First-principles data

When GaN (P63mc) is measured, the volume is 11.52 Å³/atom (diffraction). With PET-OMAD-S (machine-learned potential), we obtain for GaN in C2/m a V/N of 11.9 Å³ per atom.
With PBE+D3(BJ), we obtain for a 2D sheet of SnTiSe$_4$ in P2/m, no. 10 (2 layers) a density of states N(E) averaged over approximately E$_F$ ± 0.2 eV of 0.225 states/eV per atom.
Calculations on a sheet of B2CS with DFT (LDA) yield a CBM effective mass of 0.46 m_e.
Calculations on Bi$_3$Pt$_2$P in P2$_1$, no. 4 with DFT-PBEsol yield an E$_f$ of -0.24 eV per atom.
Calculations on the ordered NiSi$_{0.5}$Ge$_{0.5}$(010) surface in Pmc2$_1$, no. 26 (17.0 Å film) with DFT-PBE yield a density of states N(E) averaged over approximately E$_F$ ± 0.2 eV of 0.443 states/eV per atom.
In experiments on bulk Sb2SeTe2 (alloy, R-3m), the band gap is 0.38 eV (4.2 K, infrared transmission). Calculations on a 2D sheet of Sb$_2$SeTe$_2$ in R$\bar{3}$m, no. 166 (3 layers) with PBE+D3(BJ) yield a calculated band-gap energy of 0.38 eV.
Calculations on Cu$_2$AuAsSe$_2$S$_2$ in Cmm2, no. 35 with PET-OMat-S (machine-learned potential) yield an E$_f$ of -0.07 eV per atom.
When SiO2 (amorphous) is measured, the ionisation energy is 9.4 eV. With HSE06@PBE, we obtain for the (0001) surface of α-quartz SiO2 in P3221 (5.5 Å film) an E$_{vac}$ − E$_{VBM}$ of 9.67 eV.